Computed values

gaseous Ru(C6H6)(cod) (name: (benzene)(1,5-cyclooctadiene)ruthenium) was studied in PBE0-D3(BJ)//ωB97X-D3(BJ) (remark: not checked against measurements; the ion is at best metastable), where its EA (adiabatic) equals -0.35 eV and its anion VDE equals 0.32 eV.
The Ca(Al)–H(i) pair in corundum (aluminum(III) oxide) (charge +2, C1 symmetry, local vibrational mode: the highest of 2, mainly a stretch of O-H) was studied in PBEsol at r2SCAN's lattice (remark: rough, as the stretch pulls hard on its neighbours), where its harmonic vibrational frequency equals 3024 cm^-1.
Within PBE0-D3(BJ)//ωB97X-D3(BJ), the V⁻ + SH channel in DEA to V(SH) in the gas phase (remark: not checked against measurements) is found to have a minimum energy thermochemically required for the reaction at 0 K of 2.83 eV.
Within PBE0-D3(BJ) on r2SCAN+rVV10 geometries, the reaction Si-H + CH3OH → Si-OCH3 + H2 of one molecule with one Si-H bond in a-SiCN:H with 39 at.% H (modeled as Si36N22C28H54) (one 1.5 Å bond chosen for a low-energy saddle point, first coordination shell 2 H + 1 N + 1 C around the attacked Si and 1 Si around the leaving H) (remark: not checked against measurements; the glass is a bond-switching model) is found to have a ΔE(free molecule + empty glass → pre-reaction complex) of -0.58 eV.
Within RPBE on rescaled r2SCAN geometries, the Br–vacancy complex in hexagonal Ru (elemental ruthenium) [P63/mmc, No. 194] (remark: not checked against measurements; the small cell strains the interstitial, raising its energy) is found to have a log10 of the vacancy-to-host-atom ratio at which half of the bromine is trapped at 100 °C of -107.3, a log10 of the vacancy-to-host-atom ratio at which half of the bromine is trapped at 400 °C of -60.2 and a log10 of the vacancy-to-host-atom ratio at which half of the bromine is trapped at 800 °C of -38.4.
Within r²SCAN, an O atom (bonded to 3 In; 1.69 Å from the defect) at interstitial H (charge +1; as a hydroxyl; nearest metals In at 2.5 Å, In at 2.5 Å, In at 3.0 Å, In at 3.0 Å and In at 3.0 Å) in amorphous In-Ga-Zn oxide (In:Ga:Zn = 5:1:3) (remark: not checked against measurements; a learned potential made the glass; without the cell's charged background, about 0.2 eV higher per unit of positive charge; with the core hole its sign may differ) is found to have an initial-state contribution to the O 1s binding energy shift from the average over O atoms in the defect-free film of -0.63 eV and an initial-state oxygen 1s core-electron binding energy minus that of the same atom without the defect of 0.21 eV.
Measurements on Al3Sc (Pm-3m) find a = 4.103 Å (L12 ordered cubic, 300 K). Within RPBE, L12 scandium trialuminide is found to have an a of 4.138 Å.
A surface O atom (bonded to N of the adsorbate; 1.9 Å above the adsorbate-free surface's top heavy atom) beside reacted NF3 (split into NO (with O from the slab, with no bond to the surface) and 3 × F (on Ir)) on Ir(111)-(2×2)-O (θ = 1/4, fcc sites) (surface coverage 0.98 nm⁻²) was studied in RPBE ΔSCF on r2SCAN+rVV10 geometries (remark: its lab check passed, but had no case like this; other products may be lower), where its O 1s core-level binding energy relative to EF (calibrated against one experimental peak) equals 533.96 eV.